formula, space group, system, measured, functional, result
boron nitride, Fmm2, "ε_[100] = +1.2%, uniaxial", unstrained BN (F-43m): volume 5.91 Å³/atom (diffraction), LDA, cell volume per atom 9 Å³/atom
NbMoS4, -, "2D sheet, in-plane εxx = εyy = -2%", -, MS2, work function 6.1 eV